* Ti2Pd2GaSb (space group I-42d), (110) surface, film 8.5 angstroms in thickness: r2SCAN calculated band gap 0.00 eV
* α-lithium gallium oxide (space group R-3m): evGW0@r2SCAN calculated band gap 6.69 eV [measured: LiGaO2 (Pna21): band gap = 5.6 eV (powder, optical band gap)]